Within HSE06, the (001) surface of Mg4VO5 (space group I4/m) (6.4 Å film) (remark: not the ground state) is found to have an ionization potential of 2.90 eV. A Ga-on-Zn substitution (6-fold site) in hexagonal TaZn2 (space group P63/mmc, No. 194) (dopant: Ga, 12.5%) was studied in r2SCAN, where its density of states within about 0.4 eV of the Fermi level equals 0.370 states/eV per atom. monoclinic Sb2STe2 (space group P2/m, No. 10) was studied in HSE06+D3(BJ), where its formation energy equals -0.15 eV per atom. Within HISS, the (11-20) surface of hexagonal Ca3InO (space group P63/mmc, No. 194) (film 10.2 angstroms in thickness) (remark: doubtful: it includes the strain energy of another functional's geometry) is found to have a surface energy of 0.91 J/m². orthorhombic TaAu5 (space group Amm2, No. 38) was studied in LDA (remark: doubtful: it includes the strain energy of another functional's geometry), where its formation energy equals 0.00 eV per atom. The (100) surface of tetragonal trititanium aluminide (Ti3Al) (space group I4/mmm, No. 139) (film 3.9 angstroms in thickness) was studied in r2SCAN, where its density of states within about 0.2 eV of the Fermi level equals 1.331 states/eV per atom. Within HSE06+D3, rhombohedral ordered Hf0.75Zr0.25S2 (space group R-3m, No. 166) is found to have a computed band gap of 1.80 eV. Within SevenNet-l3i5 (machine-learned potential), a vanadium-on-Sn substitution in zeta′-Au5Sn (substituted fraction x = 1/4) is found to have a substitution energy of 0.26 eV. A Sr-on-La substitution in rhombohedral La2FeZnO6 (space group R-3, No. 148) (substituted fraction x = 1/8) was studied in r2SCAN+rVV10 (remark: doubtful: the cells may differ in a second way, such as a distortion that only some of them made, so their differences needn't come from the stated change), where its density of states within about 0.4 eV of the Fermi level equals 0.139 states/eV per atom and its spin polarisation near the Fermi level equals 2.46 %. monoclinic Y2Pd2Cu3 (space group C2/m, No. 12) was studied in LDA (remark: doubtful: it includes the strain energy of another functional's geometry), where its formation energy equals -0.47 eV per atom. P substituting for O in CaO (space group P63/mmc) (1 in 16) was studied in PBEsol, where its computed widest gap near the Fermi level equals 1.761 eV and its computed gap between filled and empty levels equals 0.116 eV. Measurements on undoped CaO (NaCl type, Fm-3m) find a band gap of 7.0 eV (approximate value). Within PBEsol, a Co-on-Pt substitution (site 1 of 4) in tetragonal Pt9ZnIn2 (space group P4/mmm, No. 123) (substituted fraction x = 1/18) is found to have a density of states within about 0.4 eV of the Fermi level of 0.776 states/eV per atom, a spin polarisation near the Fermi level of -12.02 %, a net spin moment of the cell of 2.498 μB and a largest spin moment on one atom of 1.847 μB. cubic LiZrPtGa (space group F-43m, No. 216) was studied in PBEsol (remark: without LO-TO splitting), where its highest zone-center phonon frequency equals 389 cm⁻¹. A sheet of ZrGeSSe3 (space group Cmc21) (1 layer) was studied in HSE06+D3, where its computed band gap equals 1.74 eV. A (11-20) film of LaTaSi3 (thickness: approx. 9 Å, indexing: ordered cell, substitution: Ge for outermost Si) was studied in r2SCAN, where its work function equals 4.32 eV. The (100) surface of FeCoNi3 (space group I4mm) (7.4 Å film) was studied in HSE06 (remark: doubtful), where its work function equals 4.07 eV. Within r2SCAN+SOC, the (010) surface of monoclinic In3NAsSb (space group Cm, No. 8) (film 6.1 angstroms in thickness) is found to have an ionization potential of 5.04 eV. Within HISS, orthorhombic Nb2V3W3 (space group Cmmm, No. 65) is found to have a transverse speed of sound in a polycrystal of 1.766 km/s and an elastic Debye temperature of 240.6 K. A neutral Sb vacancy in monoclinic Au3InSbBi (space group P21/m, No. 11) (vs. pure elements, 24 atoms/cell) was studied in rev-vdW-DF2 (remark: doubtful: it includes the strain energy of another functional's geometry), where its formation energy equals 0.34 eV. Within PBEsol, a Ti-on-Pt substitution in L10 CoPt (space group P4/mmm, No. 123) (substituted fraction x = 1/16) (remark: doubtful) is found to have a density of states within about 0.4 eV of the Fermi level of 1.176 states/eV per atom, a spin polarisation near the Fermi level of -53.32 %, a net spin moment of the cell of 32.35 μB and a largest spin moment on one atom of 1.808 μB. Within PBEsol, a (001) film of SrCo4Ge6 (about 8 Å thick (on the ordered crystal's own axes), with Si for the outermost Ge) (remark: doubtful: the gap is so narrow that the bands may be crossed or inverted) is found to have a computed band gap of 0.08 eV. Within WC, A15 Nb3Ga is found to have a volume of 16.9 Å³ per atom. In the lab, it shows a volume of 17.21 Å³/atom (diffraction). Within BEEF-vdW, cubic Pu4BiSb3 (space group Pm-3m, No. 221) is found to have a net magnetic moment of 2.53 μB per atom. Within TM, the (100) surface of Na2HgSnSe4 (space group I-4) (10.1 Å film) is found to have a computed band gap of 1.84 eV.